formula & symmetry & measured & theory & remark & result \\
\hline
VNb2TaO8 & Imm2 & - & DFT (PBEsol) & not the ground state; doubtful & cell volume per atom 11.3 Å³/atom \\
tetragonal SnCaSe$_2$ & P4/mmm & - & PBEsol+D3(BJ) & - & VRH shear modulus G 30.95 GPa; Hill Young's modulus E$_H$ 79.06 GPa; elastic stiffness coefficient c$_{11}$ 103.8 GPa; elastic stiffness coefficient c$_{12}$ 60.86 GPa; elastic stiffness coefficient c$_{13}$ 12.49 GPa; elastic stiffness coefficient c$_{33}$ 153.0 GPa \\
orthorhombic NiHfP & Pnma & a = 6.24, b = 3.716, c = 7.135 Å (on the paper's own axes) & r2SCAN meta-GGA & - & a 6.280 Å; b 3.684 Å; c-axis lattice parameter 7.102 Å \\
Ruddlesden–Popper Sr3Ti2O7 & I4/mmm & band gap 3.44 eV (powder, 295 K, diffuse reflectance) & GW (G0W0@HSE06) & - & calculated largest energy gap near the Fermi level 3.776 eV; calculated occupied-unoccupied gap 3.776 eV \\